Formula, Space group, Theory, Result, expt.
La2ScPt3Al4, P-4m2, r²SCAN, optical absorption per unit volume of a small spherical particle in water between 400 and 700 nm 22 μm²/μm³; optical absorption per unit volume of a small spherical particle in water between 700 and 1350 nm 6.0 μm²/μm³, -
BiTeBr, "P3m1, no. 156", r2SCAN+rVV10, E above hull 0.0 meV/atom; atomisation energy per atom 2.73 eV atom⁻¹; mass per unit volume 6.57 g/cm³; energy of formation including the spin-orbit interaction -0.473 eV atom⁻¹, "density 6.65 g/cm³ (experimental density), formation enthalpy -127.2 kJ/mol (298 K, from decomposition vapour pressure data)"
Mg4RuPtGe2, "P-6m2, no. 187", r²SCAN, mean Bader charge on magnesium atoms 1.53 e; mean Bader charge on ruthenium atoms -2.64 e; mean Bader charge on platinum atoms -2.59 e; mean Bader charge on germanium atoms -0.45 e, -
CaNi5Ga7, "Imm2, no. 44", r²SCAN, ΔHf -0.40 eV atom⁻¹, -
In6IBr5, "C2/m, no. 12", HSE06, calculated band gap 1.14 eV, -
ZrTaRu2, "Fm-3m, no. 225", r²SCAN, mean atomic volume 16.4 Å3/atom, -
Ba2LaPd4Sn3, "P-4m2, no. 115", r²SCAN, EFG Vzz (Ba) -4.45 ×10²¹ V/m²; barium electric field gradient (EFG) asymmetry parameter 0.85; Ba quadrupolar coupling magnitude 25.4 MHz; maximum barium nuclear quadrupole resonance (NQR) frequency 14.1 MHz; EFG Vzz (La) 23.8 ×10²¹ V/m²; lanthanum electric field gradient (EFG) asymmetry parameter 0.00, -
Rb2CaSi4O10, "P-1, no. 2", r²SCAN, ΔE(VB1–VB2) 0.01 eV, -
Ba2Y2CuPtO8, "Pnma, no. 62", r²SCAN, magnitude of the Cu spin magnetic moment with spin-orbit coupling 0.63 μ_B, -
HfNb5Mo4, "P4/mmm, no. 123", r²SCAN, optical absorption per unit volume of a small spherical particle in water between 400 and 700 nm 12 μm²/μm³; optical absorption per unit volume of a small spherical particle in water between 700 and 1350 nm 4.0 μm²/μm³, -
RbAc2CoO5, "P4/mbm, no. 127", r2SCAN+U, magnitude of the Co spin magnetic moment with spin-orbit coupling 1.74 μ_B; net μ_spin (SOC) 2.00 μB per formula unit, -
WRu2Ir, "Amm2, no. 38", r²SCAN, density of states at the Fermi level with spin-orbit coupling 0.63 per eV per atom; cohesive energy with SOC 6.77 eV atom⁻¹, -